When MgZn7 (No. 187) is calculated with PET-OMat-S (machine-learned potential), the single-crystal elastic constant C44 is 28.91 GPa, the ν (Hill average) is 0.345, the isotropic aggregate V_P is 3.843 km/s, the v_t (polycrystal) is 1.871 km/s and the Debye temperature from elastic constants is 250.2 K.
When MnHgCuF6 (No. 163) is calculated with PBE+U, the largest single-site spin moment (m_max) is 4.630 Bohr magnetons.
When Hf2GeSiO8 (No. 119) is calculated with PBEsol, the ΔE_f is -2.9 eV per atom.
Experiment gives WCl6 (R-3) a volume of 25.50 Å³/atom (diffraction). When tungsten(VI) chloride (No. 229) is calculated with r2SCAN+rVV10, the mean atomic volume is 34 A^3/atom.
We ran r2SCAN on GaBiS2Te (No. 44) and found that its ΔE_f is -0.4 eV per atom.
We ran LDA on Zn2SSe (No. 156) (+2.4% biaxial strain in the (0001) plane) and found that its E_strained − E_unstrained is 10.94 meV atom⁻¹ and its half-trace of the in-plane stress tensor (compression negative) is 3.468 GPa.
We ran LDA on 1T-hafnium(IV) selenide (-1% biaxial strain in the (0001) plane) and found that its mean atomic volume is 23 A^3/atom.
We ran PBE+U on Mo2NiCsO8 (No. 147) and found that its a-axis lattice constant is 5.623 Å and its length of lattice vector c is 8.415 Å.
When perovskite potassium trifluoronickelate is calculated with MACE-MPA-0 (machine-learned potential), the mean atomic volume is 13 A^3/atom.
When ZrZnK2S4 (No. 216) is calculated with PBE, the theoretical smallest valence-to-conduction band gap at the same k-point is 1.694 eV.
We ran PBEsol on Ag5AsS4 (No. 36) and found that its ΔE_f is -0.1 eV per atom.
We ran vdW-DF2 on NbTaY2O8 (No. 3) and found that its effective mass of electrons is 3.71 m0.
When CuFeSe2 (R-3m) (started as R-3m) is calculated with r2SCAN (remark: doubtful: it includes the strain energy of another functional's geometry), the ΔE_f is -0.1 eV per atom.
We ran PBEsol on SnGeSi2O8 (No. 44) (+0.5% uniaxial strain along [010]) and found that its mean atomic volume is 9 A^3/atom.
When In8TeSSe6 (No. 8) (+1.6% biaxial strain in the (100) plane, other dimensions held) is calculated with r2SCAN, the directionally averaged hole effective mass (harmonic mean) is 0.209 m0.
We ran AM05+U on Li3Fe3PdO8 (R-3m) (-1.6% biaxial strain in the (0001) plane) and found that its magnetic moment per atom is 1.0 Bohr magnetons per atom.
We ran PBEsol on MoW3O12 (No. 107) (-0.5% biaxial strain in the (001) plane) and found that its a-axis lattice constant is 7.487 Å, its length of lattice vector c is 7.913 Å, its ρ is 6.286 g cm⁻³, its average nearest-neighbour interatomic distance is 1.821 Å, its minimum first-shell coordination distance d_min of W is 1.750 Å and its maximum first-shell bond length around tungsten is 1.897 Å.
We ran HSE06 on Al2InScO6 (No. 164) (at 3 GPa) and found that its theoretical smallest valence-to-conduction band gap at the same k-point is 4.918 eV.
When BaMnO3 (P63/mmc) is measured, a = 5.699, c = 4.814 Å (diffraction). When BaMnO3 (β, hexagonal, P63/mmc) is measured, the density is 6.07 g/cm³ (pycnometry). We ran PBEsol on 2H-barium manganese trioxide (No. 194) and found that its ρ is 5.984 g cm⁻³, its average nearest-neighbour interatomic distance is 2.084 Å, its a-axis lattice constant is 5.635 Å, its length of lattice vector c is 4.848 Å and its minimum nearest-neighbour distance for Mn is 1.900 Å.
When ZrHfSr2O6 (No. 38) is calculated with r2SCAN, the theoretical smallest valence-to-conduction band gap at the same k-point is 4.434 eV.
When TaZrHf2O8 (No. 21) is calculated with r2SCAN (remark: doubtful), the electronic density of states near the Fermi level (within about 0.4 eV) is 0.264 states/eV per atom.
As measured, unstrained BN (F-43m) has a volume of 5.91 Å³/atom (diffraction). When wurtzite boron nitride (+0.5% biaxial strain in the (10-10) plane) is calculated with PBEsol, the mean atomic volume is 6 A^3/atom.
We ran PBE+D3(BJ) on Sn2GeSe6 (No. 162) (at 4.5 GPa) and found that its a-axis lattice constant is 6.455 Å, its length of lattice vector c is 5.497 Å, its ρ is 6.561 g cm⁻³, its average nearest-neighbour interatomic distance is 2.618 Å, its minimum first-shell coordination distance d_min of Se is 2.598 Å and its maximum first-shell bond length around selenium is 2.688 Å.
When Zn6S5Se (No. 156) is calculated with GLLB-SC, the effective mass of electrons is 0.19 m0.